Calculated properties

GeSi3O8 (Immm), -1.5% biaxial strain in the (010) plane by rigid-ion Morse (force field) (remark: without LO-TO splitting) -> maximum zone-center phonon frequency (no LO-TO splitting) 1065 cm^-1
PtPdSn8 (C222) by PET-OMat-S (machine-learned potential) (remark: without LO-TO splitting) -> maximum zone-center phonon frequency (no LO-TO splitting) 151 cm^-1
NbVN2 (P-6) by PET-OMat-S (machine-learned potential) (remark: without LO-TO splitting) -> maximum zone-center phonon frequency (no LO-TO splitting) 661 cm^-1
GeBiSbTe4 (I-4m2) by PET-OMAD-S (machine-learned potential) (remark: without LO-TO splitting) -> maximum zone-center phonon frequency (no LO-TO splitting) 121 cm^-1
CaMgSn2 (P4/mmm) by PET-OMat-S (machine-learned potential) (remark: without LO-TO splitting) -> maximum zone-center phonon frequency (no LO-TO splitting) 206 cm^-1
Al2NP (R3m), -2% biaxial strain in the (0001) plane by PET-OMat-S+D3(BJ) (machine-learned potential) (remark: without LO-TO splitting) -> maximum zone-center phonon frequency (no LO-TO splitting) 663 cm^-1
Ca2HfSnO6 (P4/mmm) by SevenNet-0+D3(BJ) (machine-learned potential) (remark: without LO-TO splitting) -> maximum zone-center phonon frequency (no LO-TO splitting) 822 cm^-1
vacancy-ordered double perovskite Cs2SnI6 by PET-OMAD-S+D3(BJ) (machine-learned potential) (remark: without LO-TO splitting) -> maximum zone-center phonon frequency (no LO-TO splitting) 167 cm^-1
rutile WO2 by DFT (r2SCAN) (remark: without LO-TO splitting) -> maximum zone-center phonon frequency (no LO-TO splitting) 727 cm^-1
WS3 (Pm-3m), +3% biaxial strain in the (001) plane by GFN1-xTB (tight binding) (remark: without LO-TO splitting) -> maximum zone-center phonon frequency (no LO-TO splitting) 435 cm^-1
α-SnSe (Pnma), +2.4% shear strain between [001] and [100] by r2SCAN+rVV10 (remark: without LO-TO splitting) -> maximum zone-center phonon frequency (no LO-TO splitting) 194 cm^-1
In2PAs (P-4m2) by PET-OMat-S (machine-learned potential) (remark: without LO-TO splitting) -> maximum zone-center phonon frequency (no LO-TO splitting) 281 cm^-1
Pd3In3Sn2 (R3m) by PET-OMat-S (machine-learned potential) (remark: without LO-TO splitting) -> maximum zone-center phonon frequency (no LO-TO splitting) 162 cm^-1
Bi2Te2Se, 2D sheet by PET-MAD-S 1.6 (machine-learned potential) (remark: without LO-TO splitting) -> maximum zone-center phonon frequency (no LO-TO splitting) 169 cm^-1
YAlO3 (R-3c) by DFT (PBE) (remark: without LO-TO splitting) -> maximum zone-center phonon frequency (no LO-TO splitting) 737 cm^-1
Cd2AsBr (R3m) by MACE-MPA-0 (machine-learned potential) (remark: without LO-TO splitting) -> maximum zone-center phonon frequency (no LO-TO splitting) 205 cm^-1
Ga4TeSe2S (P3m1), -3.6% biaxial strain in the (0001) plane by PET-MAD-S 1.6+D3(BJ) (machine-learned potential) (remark: without LO-TO splitting) -> maximum zone-center phonon frequency (no LO-TO splitting) 348 cm^-1
Pt2Cu3 (I4/mmm) by EAM (force field) (remark: without LO-TO splitting) -> maximum zone-center phonon frequency (no LO-TO splitting) 248 cm^-1
InTaSe4 (Cmmm) by DFT (PBEsol) (remark: without LO-TO splitting) -> maximum zone-center phonon frequency (no LO-TO splitting) 239 cm^-1
Cd3Tl (R-3m) by MACE-MPA-0 (machine-learned potential) (remark: without LO-TO splitting) -> maximum zone-center phonon frequency (no LO-TO splitting) 111 cm^-1
Li2AgF3 (P63/mcm) by DFT (PBE) (remark: without LO-TO splitting) -> maximum zone-center phonon frequency (no LO-TO splitting) 489 cm^-1
InGaAlP3 (P3m1) by GFN1-xTB (tight binding) (remark: without LO-TO splitting) -> maximum zone-center phonon frequency (no LO-TO splitting) 388 cm^-1
Co3NiSn4 (R3) by PET-OMat-S (machine-learned potential) (remark: without LO-TO splitting) -> maximum zone-center phonon frequency (no LO-TO splitting) 217 cm^-1
NaFeAs (P4/nmm), +1% uniaxial strain along [001] by PET-OMat-S (machine-learned potential) (remark: without LO-TO splitting) -> maximum zone-center phonon frequency (no LO-TO splitting) 275 cm^-1 [experimental value: unstrained NaFeAs (P4/nmm): highest zone-centre phonon = 281 cm⁻¹ (single crystal, polarised Raman scattering)]